First-principles data

crystal & symmetry & case & experiment & theory & remark & result \\
\hline
PbFeO(BO3) & Pnma, No. 62 & - & volume 12.43 Å³/atom (diffraction) & r²SCANh & - & cell volume per atom 13 A^3/atom \\
Li2SO4·H2O & P21 & - & - & revPBE+D3 & - & ε∞ 2.30 \\
skutterudite CeRu4Sb12 & - & - & - & DFT (PBEsol) & in its own antiferromagnetic order & magnetic moment 0.0 μ_B/atom \\
ceria (CeO2) & Fm-3m & - & shear modulus 82.7 GPa (cubic fluorite, ceramic, ultrasonic shear sound speed and XRD density), Young's modulus 249 GPa (fluorite, polycrystal, 298 K), Poisson's ratio 0.3 (fluorite, 298 K), C11 403 GPa (fluorite, single crystal, 298 K), C12 105 GPa (fluorite, single crystal, 298 K) & HSE06 hybrid DFT & - & orientation-averaged shear modulus G 82.7 GPa; E (polycrystalline average) 219 GPa; isotropic Poisson ratio ν 0.325; single-crystal elastic constant C11 402 GPa; single-crystal elastic constant C12 111 GPa; single-crystal elastic constant C13 111 GPa \\
antimony sulfide bromide (SbSBr) & Pnma, No. 62 & - & volume 26.75 Å³/atom (diffraction) & RPBE & it relaxed far from the starting structure & cell volume per atom 42 A^3/atom \\
zircon-type yttrium chromate(V) & - & - & - & r²SCAN+U & - & formation energy from the elements -2.8 eV atom⁻¹ \\
chalcanthite (CuSO4·5H2O) & - & - & formation enthalpy -2279.7 kJ/mol for CuSO4(H2O)5 (chalcanthite, 298 K) & BEEF-vdW & - & formation energy from the elements -1.0 eV atom⁻¹ \\
tetragonal strontium molybdate(VI) & - & single point on the r2SCAN geometry & - & B3LYP & - & calculated minimum direct band gap 5.56 eV \\
double perovskite Ca2InNbO6 & - & - & - & r2SCAN meta-GGA & - & ε∞ 4.39 \\
ZnTe & F-43m & - & shear modulus 23.5 GPa, Young's modulus 61 GPa (literature aggregate value), Poisson's ratio 0.3 (isotropic average of measured elastic constants), C11 71.34 GPa (cubic, single crystal, 298 K), C12 40.7 GPa (cubic) & optB86b-vdW & - & orientation-averaged shear modulus G 22.3 GPa; E (polycrystalline average) 57.7 GPa; isotropic Poisson ratio ν 0.293; single-crystal elastic constant C11 65.6 GPa; single-crystal elastic constant C12 36.9 GPa; single-crystal elastic constant C13 36.9 GPa \\
gamma-cuprous iodide & F-43m, No. 216 & - & Debye temperature 181 K (zincblende) & B3LYP & - & TD 174 K \\
inverse spinel magnesium ferrite & Imma, No. 74 & - & MgFe2O4 (spinel, Fd-3m): saturation moment per atom 0.157 μB (extrapolated to 0 K) & HSE06 hybrid DFT & - & magnetic moment 0.0 μ_B/atom \\
Sr2Si5N8 & Pmn2_1, No. 31 & - & optical gap 4.4 eV (approximate, reflection spectrum) & SCAN & - & calculated energy gap 3.6 eV \\
beta-tungsten oxide (W10O29) & - & - & volume 13.67 Å³/atom (diffraction) & DFT-LDA & - & cell volume per atom 14 A^3/atom \\
Nb2AlC MAX phase & - & - & - & DFT (PBEsol) & without LO-TO splitting & highest-frequency Γ mode without LO–TO splitting 656 1/cm \\
zinc blende beryllium telluride & - & single point on the r2SCAN geometry & band gap 2.8 eV (zinc blende, 300 K, indirect, optical reflection) & LAK & - & calculated energy gap 2.6 eV \\